DFT results

Task: estimate the DFT-PBEsol result for AgMnTiS4 (Imma) (-1.5% biaxial strain in the (001) plane).
Answer: total magnetic moment per atom 0.0 μB/atom

Task: estimate the BEEF-vdW result for orthorhombic Mn2Mo2Cr3Ru intermetallic (Pmmm, no. 47) (at 3 GPa) (remark: doubtful).
Answer: electronic density of states near the Fermi level (within about 0.2 eV) 0.998 states/eV per atom, spin polarization ratio near the Fermi energy 51.57 % and max. atomic spin moment ms 2.866 Bohr magnetons

Q: What does PET-OMAD-S (machine-learned potential) give for tetragonal calcium lithium antimonide (CaLiSb2) (I4/mmm, no. 139) (remark: doubtful: it relaxed to a cell whose proportions differ from the given one's by over 8%)?
A: The volume per atom is 25 Å³ per atom.

Task: estimate the r2SCAN+D3(BJ) result for SnSe2 (R-3m).
Answer: volume per atom 27 Å³ per atom
Measurements on SnSe2 (P-3m1) find a volume of 25.73 Å³/atom (diffraction).

Task: estimate the PBEsol+SOC result for Nd3Pt2In3 (P-62m).
Answer: total magnetic moment per atom 1.3 μB/atom

Q: What does DFT-r2SCAN give for monoclinic Ge3Si4C3 (Cm, no. 8) (+1.5% biaxial strain in the (100) plane)?
A: The volume per atom is 15 Å³ per atom.

Q: What does DFT-PBEsol give for tetragonal SrEu4Ag5 intermetallic (P4/mmm, no. 123)?
A: The Debye temperature from elastic constants is 172.4 K.

Task: estimate the DFT-HSE06 result for tetragonal strontium hafnium oxide (Sr2HfO4) (I4/mmm, no. 139) (at 15 GPa).
Answer: calculated minimum direct energy gap 5.450 eV, Hill shear modulus 92.92 GPa, Young's modulus (Voigt–Reuss–Hill average) 241.2 GPa, c11 407.0 GPa, c12 81.56 GPa and c13 113.0 GPa

Q: What does BEEF-vdW give for monoclinic Li4Sr4As3P (Pm, no. 6) (at 1 GPa)?
A: The conduction-band effective mass is 0.50 m0.

Task: estimate the DFT-r2SCAN result for orthorhombic Sr2Ag2SeTeF2 (Cmm2, no. 35).
Answer: ΔEf -2.2 eV atom⁻¹

Q: What does DFT-PBEsol give for monoclinic magnesium chromium fluoride (MgCrF5) (C2/c, no. 15) (spins parallel)?
A: The volume per atom is 12 Å³ per atom.

Task: estimate the DFT-PBEsol result for hexagonal cesium scandium telluride (CsScTe2) (P6_3/mmc, no. 194).
Answer: volume per atom 34 Å³ per atom

Q: What does HSE03 give for monoclinic MoReS2Te2 (Cm, no. 8) (+3.6% shear strain between [001] and [010])?
A: The electronic density of states near the Fermi level (within about 0.4 eV) is 0.181 states/eV per atom.

Q: What does DFT-HSE06 give for orthorhombic Mg2Zn2SSe2Te (Amm2, no. 38)?
A: The density is 4.071 g/cm^3, the average nearest-neighbor distance ⟨dNN⟩ is 2.482 Å, the cell length a is 4.153 Å, the lattice constant b is 8.305 Å, the c-axis lattice parameter is 11.75 Å and the mean Mg-site bond distance (CN = 4) is 2.583 Å.

Task: estimate the r2SCANh result for hexagonal SiHBr3 (P6_3, no. 173).
Answer: calculated E_gap 6.1 eV

Q: What does r2SCAN+rVV10 give for trigonal HfZr3S4Se4 (P3m1, no. 156) (remark: doubtful: it includes the strain energy of another functional's geometry)?
A: The ΔEf is -1.7 eV atom⁻¹.

Q: What does PET-OMat-S+D3(BJ) (machine-learned potential) give for cubic cesium neptunium chloride (Cs2NpCl6) (Fm-3m, no. 225)?
A: The longitudinal sound speed in the polycrystalline material is 2.264 km s⁻¹, the transverse acoustic velocity vT in polycrystalline form is 1.225 km s⁻¹ and the Debye temperature from elastic constants is 126.9 K.

Task: estimate the DFT-HSE06 result for cubic titanium gallium carbide (Ti3GaC) (Pm-3m, no. 221).
Answer: frequency of the lowest Γ-point optical mode (negative values denote imaginary frequencies) 168.0 cm-1

Task: estimate the mBEEF result for trigonal MgHf2Ni4Al intermetallic (P-3m1, no. 164) (-0.5% biaxial strain in the (10-10) plane).
Answer: electronic density of states near the Fermi level (within about 0.2 eV) 0.604 states/eV per atom

Task: estimate the DFT (LDA) result for trigonal Ge3S2Te4 (P3m1, no. 156) (at 3 GPa).
Answer: calculated E_gap 0.0 eV

Task: estimate the MACE-MPA-0 (machine-learned potential) result for Ti6Co5Fe (Immm).
Answer: volume per atom 13 Å³ per atom

Task: estimate the r2SCAN+D3(BJ) result for C10H20MgO12 (P-1) (at 0.5 GPa) (remark: doubtful).
Answer: hole eff. mass (directional harmonic avg.) 4.127 m0

Task: estimate the DFT-HSE06 result for tetragonal Sr2PtAuIn12 intermetallic (I4/mmm, no. 139).
Answer: frequency of the lowest Γ-point optical mode (negative values denote imaginary frequencies) 34.82 cm-1

Q: What does DFT-r2SCAN give for tetragonal Sc3TaCo4 intermetallic (P4/mmm, no. 123) (-2% biaxial strain in the (001) plane)?
A: The calculated E_gap is 0.0 eV.

Task: estimate the DFT-PBEsol result for Sc2Al3SiGe (P-1) (+1.5% biaxial strain in the (001) plane).
Answer: electronic density of states near the Fermi level (within about 0.4 eV) 0.311 states/eV per atom, energy relative to the unstrained structure 5.004 meV atom⁻¹ and ⟨σ∥⟩ (tension positive) 2.969 GPa

Q: What does r2SCAN0 give for monoclinic calcium tungsten oxide (CaWO4) (P2/c, no. 13)?
A: The calculated minimum direct energy gap is 6.288 eV.

Task: estimate the DFT-PBEsol result for orthorhombic V2Al5Fe intermetallic (Cmmm, no. 65) (at 5 GPa).
Answer: cell length a 5.255 Å, lattice constant b 7.906 Å, c-axis lattice parameter 5.259 Å, density 4.449 g/cm^3, average nearest-neighbor distance ⟨dNN⟩ 2.600 Å and shortest Al nearest-neighbour distance 2.574 Å

Q: What does DFT (LDA) give for Ti2RhAl2 (R3m)?
A: The calculated E_gap is 0.0 eV.

Task: estimate the N12-SX result for C10H8Br2Cl2Bi2Pt (P-1).
Answer: calculated E_gap 0.5 eV

Q: What does rSCAN give for monoclinic cesium ruthenium oxide (Cs4RuO4) (C2/m, no. 12)?
A: The calculated E_gap is 0.5 eV.

Q: What does DFT-HSE06 give for hexagonal Y2GeC (P6_3/mmc, no. 194)?
A: The ΔEf is -0.6 eV atom⁻¹.

Q: What does SCAN+rVV10 give for tetragonal titanium rhodium nickel boride (Ti2Rh4Ni2B) (I4/mmm, no. 139)?
A: The electronic density of states near the Fermi level (within about 0.2 eV) is 0.641 states/eV per atom.